{"compound": "PbI2", "space_group": "P42/nmc, no. 137", "method": "DFT (r2SCAN)", "electronic dielectric constant": 6.33, "experimental value": "PbI2 (2H, P-3m1): electronic permittivity 6.1 (in the basal plane)"}
{"compound": "Zr3Hg", "space_group": "Pm-3n, no. 223", "method": "DFT-PBEsol", "atomic volume [Å³ per atom]": 21.0, "experimental value": "volume 21.48 Å³/atom (diffraction)"}
{"compound": "ZnSnSe2", "space_group": "R3m, no. 160", "method": "r2SCAN+rVV10", "lowest zone-center optical phonon frequency [1/cm]": 39, "highest vibrational frequency [1/cm]": 230}
{"compound": "HgBr", "space_group": "R-3m", "method": "optB86b-vdW", "total magnetic moment per atom [Bohr magnetons per atom]": 0.00}